DFT results

Crystal  Space group  System  Theory  Remark  Result  measured
TiNbN₂ (titanium niobium nitride)  I4₁/amd  -  LDA  doubtful: it includes the strain energy of another functional's geometry  formation enthalpy -2.02 eV per atom  -
SnGeS₄  I4₁/a  two-dimensional (2D) nanosheet, 2 monolayers  r²SCAN+D3(BJ)  -  calculated direct gap Eg,dir 1.890 eV  -
YVO4  I41/amd  neutral V vacancy, 36-atom cell  PBEsol  -  mean radial shift ⟨Δr⟩ of the defect's first neighbours (negative if inward) -0.452 Å; maximum displacement of a host atom from its unrelaxed position 1.740 Å  -
TaTiGeSi3  C2  -  r2SCAN  -  calculated band-gap energy 0.00 eV  -
MgCd₅Se₃Te₃  P3m1  substitutional arsenic impurity at the tellurium site (next to 3 Cd and 1 Mg), 1-in-9 replacement  PBEsol  -  substitution energy E_sub 1.40 eV  -
TiW₂ intermetallic  Fmmm  -  r2SCAN  -  mean density of states in a window of roughly ±0.2 eV centred on EF 0.904 states/eV per atom; average vF 4.812 10⁵ m/s  -
hexagonal close-packed Y (0001) surface  -  8.4 Å thick film  PBEsol  -  mean density of states in a window of roughly ±0.2 eV centred on EF 2.208 states/eV per atom  -
Bi₂Sb₂SeSTe₄  Cm  -  r2SCAN  -  density ρ 6.382 g/cm^3; nearest-neighbor distance averaged over all atoms 2.863 Å; cell parameter a 21.41 Å; unit-cell edge length b 4.262 Å; unit-cell edge length c 7.392 Å; conventional-cell β 98.15 degrees  -
SnS₂ (tin sulfide)  Fd3̄m  (001) face, 5.2 Å thick film  HSE06@PBE  -  valence band maximum below the vacuum level 6.63 eV  SnS2 (2H polytype, hexagonal layered, P-3m1): ionisation energy = 6.44 eV (single crystal, (001) face, 300 K, XPS valence band and secondary electron cut-off)
NbZrO₄ (niobium zirconium oxide)  P4̄m2  neutral zirconium interstitial, 24-atom host supercell  PBEsol  -  maximum displacement of a host atom from its unrelaxed position 2.446 Å  -
Sb₂SeTe₂  P1  substitutional chlorine impurity at the tellurium site (site 2 of 4), 1-in-12 replacement  PET-MAD-S 1.6 (machine-learned potential)  doubtful: it includes the strain energy of another functional's geometry  substitution energy E_sub -0.75 eV  -
WSeTe  P-3m1  sheet, 1 layer  PBE+D3(BJ)  -  cleavage energy 0.61 J m-2  -
corundum-type In2O3  R-3c  (0001) surface, 9.8 Å film  r2SCAN  -  electron affinity (EA) 4.62 eV  In2O3 (Ia-3): electron affinity = 4.5 eV
Ti2Rh5Cu2Al5  P4mm  -  PBEsol  -  net spin moment 0.01 μ_B/atom  -
AcH₂ (actinium hydride)  Fm3̄m  (111) face, 16.9 Å thick film  LDA+SOC  -  γ_surf 0.74 J m-2  -
TaNbC₂ (tantalum niobium carbide)  P6̄m2  (112̄0) face, 3.7 Å thick film  PET-MAD-S 1.6 (machine-learned potential)  -  γ_surf 2.57 J m-2  -
TiVSiGe  Cm  -  PET-OMat-S (machine-learned potential)  -  B0 137 GPa  -
Ti2TaVSi4  Pmm2  neutral Ta vacancy, 32-atom cell, from the pure elements  r2SCAN  -  defect formation enthalpy ΔHf 1.63 eV  -
B2 KI  -  substitutional tellurium impurity at the iodine site, 1-in-16 replacement  PBEsol  -  substitution energy E_sub 2.67 eV  -
ZrTiGe₂Si₂  C2  -  r2SCAN  -  volume per atom 16.2 Å3/atom  -
CrPAs (100) surface  C2/m  14.6 Å thick film  PBEsol  doubtful  γ_surf 1.52 J m-2  -
PaC2  -  (001) film, about 9 Å thick  LDA  -  calculated band-gap energy 0.00 eV  -
ZrHf₂N₄ (zirconium hafnium nitride)  Pm  neutral fluorine interstitial, 28-atom host supercell  PBEsol  -  calculated largest gap near EF 1.845 eV; calculated energy separation between the highest filled and lowest empty states 0.236 eV  -
SC16 GaAs (001) surface  -  3.5 Å thick film  LDA  -  electron affinity (EA) 3.89 eV  GaAs (F-43m): electron affinity = 4.07 eV (300 K)